## rhombohedral KSnF3 (#148)
LDA results
hole conductivity effective mass (directional harmonic mean): 2.838 m_e

## hexagonal ScAuAl (#190), neutral Al-on-Sc antisite defect (AlSc), 36-atom simulation cell, with respect to the elemental phases
vdW-DF3-opt2 results
remark: doubtful: it includes the strain energy of another functional's geometry
energy of formation: 1.31 eV

## triclinic ReSTe (#2)
r2SCAN+D3(BJ) results
V/N: 22.0 Å³ per atom
experiment: ReSTe (F-43m): volume 21.11 Å³/atom (296 K, diffraction)

## (010) monoclinic Cd5SSe2Te2 surface (#8), 8.8-Å-thick slab
HISS results
ionization energy: 6.34 eV

## tetragonal Y2PdIn8 (#123), Sn substituting for In (SnIn) (site 1 of 3), 1 out of 24
PBEsol results
density of states within about 0.4 eV of the Fermi energy: 0.365 states/eV per atom

## YAuAgAl (F-43m)
LDA results
density of states within about 0.4 eV of the Fermi energy: 0.387 states/eV per atom

## Sc2BiSbS4 (C2)
vdW-DF-C09 results
remark: doubtful: the cell and its end members may not have kept one structure
ΔH_mix relative to ScBiS2 (C2/c) and ScSbS2 (C2/c): -0.658 meV/atom

## CeZnPO (R-3m), neutral P vacancy, 32-atom cell
r2SCAN results
density of states within about 0.4 eV of the Fermi energy: 0.456 states/eV per atom
spin polarization near E_F: 82.95 %
total spin magnetic moment of the cell: 7.801 μB
highest spin magnetic moment among all atomic sites: 0.909 μB

## Sc4GeS2 (P21/m), Pb substituting for Ge, 1 in 4
HSEsol results
density of states within about 0.4 eV of the Fermi energy: 0.461 states/eV per atom

## tetragonal CuAlTeS (#81)
PET-MAD-S 1.6+D3(BJ) (machine-learned potential) results
incompressibility: 68 GPa

## hexagonal ordered Ba0.75Sr0.25 (#187)
rev-vdW-DF2 results
remark: doubtful: it includes the strain energy of another functional's geometry
formation energy from the elements: 0.03 eV atom⁻¹

## CsHIF7 (P-1), Tl substituting for Cs, 1 in 4
HSE06 results
theoretical widest DOS gap near the Fermi level E_F: 6.441 eV
theoretical HOMO-LUMO energy gap ΔE_HL: 6.441 eV

## orthorhombic La4HF3Cl8 (#44)
r2SCAN results
remark: doubtful: it includes the strain energy of another functional's geometry
ΔH_mix relative to LaHCl2 (P63/mmc) and LaFCl2 (P63/mmc): 2.052 meV/atom

## Hf3ZrP4 (P3m1), neutral P vacancy (site 2 of 4), 32-atom cell, from the pure elements
vdW-DF-cx results
remark: doubtful: it includes the strain energy of another functional's geometry
energy of formation: 4.24 eV

## (11-20) rhombohedral YAgOSe surface (#166), 5.9-Å-thick slab
HSE06 results
remark: doubtful: the cells may differ in a second way, such as a distortion that only some of them made, so their differences needn't come from the stated change
theoretical lowest direct bandgap: 2.328 eV

## MnP-type PdSi (#62), Pt substituting for Pd (PtPd), 1 out of 16
PBEsol results
density of states within about 0.4 eV of the Fermi energy: 0.273 states/eV per atom

## HfFeRhIn (F-43m), Al substituting for In, 1 in 8
PBEsol results
remark: doubtful: the average over energy may be far from the value at the Fermi level itself, and can even change the other way
density of states within about 0.4 eV of the Fermi energy: 0.425 states/eV per atom

## (001) tetragonal Pt2NiCu3 surface (#141), 22.0-Å-thick slab
r2SCAN+rVV10 results
E_surf: 2.27 J/m²

## (010) monoclinic Sn2Te5 surface (#12), 10.7-Å-thick slab
BEEF-vdW results
conduction band minimum below the vacuum level: 4.31 eV

## tetragonal Cs2TlCl5 (#107)
SOGGA results
average electron effective mass: 0.72 m_e

## tetragonal Ba2AgAuO4 (#123)
LDA results
density of states within about 0.4 eV of the Fermi energy: 0.644 states/eV per atom

## orthorhombic LaPdGa2Si (#44)
r2SCAN+SOC results
V/N: 19.0 Å³ per atom

## (11-20) rhombohedral Ru2CoNi2Al3 surface (#160), 10.2-Å-thick slab
r2SCAN+rVV10 results
remark: doubtful: it includes the strain energy of another functional's geometry
E_surf: 2.42 J/m²

## Cu3Al4 (R-3m)
r2SCAN+D3(BJ)-ATM results
formation energy from the elements: -0.10 eV atom⁻¹